DFT results

Calculations on substitutional bismuth on the sulfur site in trigonal Cd3S2Se in #164 (25% Bi-doped) with PBEsol yield a DOS within ~0.4 eV of EF of 0.143 states/eV per atom. With r2SCAN, we obtain for substitutional oxygen on the nitrogen site (site 1 of 2) in rhombohedral Hf4CN3 in #166 (1-in-12 replacement) a DOS within ~0.4 eV of EF of 0.239 states/eV per atom. With PBEsol, we obtain for monoclinic Ga2ZnLi6 in #12 a DOS within ~0.4 eV of EF of 0.368 states/eV per atom. Calculations on hexagonal BiMn in #194 with PBEsol yield a DOS within ~0.4 eV of EF of 0.669 states/eV per atom, a spin polarization ratio near the Fermi energy of -17.54 % and a largest local magnetic moment (spin contribution) of 3.217 Bohr magnetons. As measured, it has an ordered moment of 3.9 μB (for Mn, at 5 K, by neutron diffraction, on a single crystal). Calculations on a neutral native carbon interstitial in trigonal Si6CGe5 in #156 (supercell of 36 atoms) with GFN1-xTB (tight binding) yield a DOS within ~0.4 eV of EF of 0.172 states/eV per atom. With PBE, we obtain for a neutral titanium vacancy in orthorhombic TiSi in #65 (supercell of 32 atoms) a DOS within ~0.4 eV of EF of 0.665 states/eV per atom. With AM05, we obtain for substitutional germanium on the silicon site (4-fold site) in rhombohedral NiCoSi4 in #166 (6.25% Ge-doped) a DOS within ~0.4 eV of EF of 0.200 states/eV per atom. With r2SCAN, we obtain for trigonal Cu3MgS2Se2 in #156 a DOS within ~0.4 eV of EF of 0.600 states/eV per atom. Calculations on MgCNi3 in Pm-3m with PBE (remark: doubtful) yield a DOS within ~0.4 eV of EF of 0.688 states/eV per atom. With LAK, we obtain for orthorhombic PtZrSi2 in #26 a DOS within ~0.4 eV of EF of 0.420 states/eV per atom. Calculations on monoclinic Nb3V2TaC6 in #12 with PBEsol yield a DOS within ~0.4 eV of EF of 0.412 states/eV per atom and a formation energy referenced to the C2/m phases of TaNbC2 and VNbC2 of 9.783 meV per atom. With rev-vdW-DF2, we obtain for Co9Cu5 in P3m1 a DOS within ~0.4 eV of EF of 0.915 states/eV per atom, a spin polarization ratio near the Fermi energy of -52.17 % and a largest local magnetic moment (spin contribution) of 1.567 Bohr magnetons. With PBE, we obtain for substitutional niobium on the hafnium site in trigonal MoHfCO in #156 (25% Nb-doped) a DOS within ~0.4 eV of EF of 0.454 states/eV per atom. With PBEsol, we obtain for a neutral Sc vacancy (next to 1 C, 3 Cl and 2 O) in a sheet of Sc4COCl4 (20-atom cell) a DOS within ~0.4 eV of EF of 0.197 states/eV per atom. With LDA, we obtain for Ag substituting for Ni (next to 4 Ni and 6 Si) in CoNi3Si4 in Pmn21 (8.33% Ag) a DOS within ~0.4 eV of EF of 0.297 states/eV per atom. Calculations on substitutional scandium on the hafnium site in MgZn2-type Al2Hf (1-in-12 replacement) with r2SCAN yield a DOS within ~0.4 eV of EF of 0.336 states/eV per atom.